DFT results

- RuFe2Nb9 [No. 12], (001) in-plane biaxial strain of +1%: DFT (r2SCAN) first-shell Ru bond distance (max.) 2.792 angstrom, relative change in the (001) interplanar spacing -1.003 %
- YRhIn2 [Cmcm]: r²SCAN+SOC volume 22 Å^3/atom
- AlLaF6 [No. 148]: AM05 single-crystal elastic constant C12 25.09 GPa, single-crystal elastic constant C13 56.54 GPa
- CdSbP [No. 5]: DFT (PBEsol) B0 40 GPa
- ZnCoZr [No. 63], under uniaxial strain of -1.6% in the [001] direction: DFT-LDA volume 14 Å^3/atom
- Hg2AsI2 [No. 2]: r²SCAN+D3(BJ)-ATM average electron effective mass 0.45 m0
- LaPtGe2Si [I4mm]: DFT (r2SCAN) phonon-induced electrical resistivity parallel to the basal plane at room temperature 15.93 μΩ-cm, ρph(300 K) along c 41.38 μΩ-cm, electron-phonon coupling parameter 0.396, electronic mean free path at room temperature 10.01 nm
- Zn2BeCdS4 [No. 156]: PET-OMat-S (machine-learned potential) heat of formation -0.8 eV atom⁻¹
- wolframite-type GaTaO4 [P2/c]: G0W0+BSE (remark: doubtful: the k-points may have missed a band edge, or a crossing of bands) lowest direct exciton binding energy 0.568 eV
- SnFe3Ge2 [P6/mmm]: DFT (PBEsol) net magnetization 0.6 μB per atom
- Nb2CuC [R-3m]: SevenNet-0 (machine-learned potential) Voigt–Reuss–Hill shear modulus 51.30 GPa, modulus of elasticity (Hill average) 136.8 GPa, single-crystal elastic constant C11 209.9 GPa, single-crystal elastic constant C12 87.38 GPa, single-crystal elastic constant C13 107.7 GPa, single-crystal elastic constant C33 210.3 GPa
- CaRbH2F [No. 123], under uniaxial strain of +1.6% in the [100] direction: PET-MAD-S 1.6+D3(BJ) (machine-learned potential) strain energy per atom 0.885 meV per atom, uniaxial tensile stress (negative in compression) 0.978 GPa
- strontium nitride iodide [No. 194], 0.5 GPa: CHGNet 0.3.0 (machine-learned potential) volume 27 Å^3/atom [lab value: Sr2NI (R-3m) at ambient pressure: volume = 26.69 Å³/atom (150 K, diffraction)]
- Mo4C2SiGe [No. 187]: DFT (r2SCAN) calculated E_gap 0.0 eV
- Mn3HgSeTe3 [No. 156]: hybrid DFT (HSE06) (remark: not the ground state) heat of formation -0.7 eV atom⁻¹
- KNa2P [Fm-3m]: DFT (r2SCAN) volume 23 Å^3/atom